Crystal	Space group	experiment	Method	Volume [Å³ per atom]
cupric sulfide	P-6m2, #187	CuS (P63/mmc): volume 16.96 Å³/atom (295 K, diffraction)	r²SCAN+rVV10	16.6
CeTcPN	P4/nmm, #129	-	r²SCAN	16.7
LuNiGa5	P4/mmm	-	r²SCAN	16.6
Pt₂Cu₂H	Fd-3m, #227	-	r²SCAN	12.3
Ba₂PdWO₆	I4/m, #87	-	r²SCAN	14.3
cobalt(II) pyrovanadate	P2₁/c, #14	volume 11.71 Å³/atom (diffraction)	r²SCAN+U	11.7
Th₃Ni₃Sb₄	I-43d, #220	-	r²SCAN	22.2
BaB₂C₅	C2, #5	-	r²SCAN	13.1
SrHfN2	P63/mmc	-	r²SCAN+rVV10	14.1
CsLiMnS₂	I-4m2, #119	-	r²SCAN	24.0
Cs₂BiBr₆	Fm-3m, #225	-	r²SCAN+rVV10	35.7
Sr₃SbAs	R-3, #148	-	r²SCAN	40.7